Computed values

Formula & Space group & Functional & Formation energy per atom [eV/atom] & expt. \\
\hline
Co1 La1 O3 & P2$_{1}$/m, #11 & r2SCAN+U & -2.50 & Co1 La1 O3 (R-3c): formation enthalpy -1232 kJ/mol (powder, 298.15 K, acid solution calorimetry) \\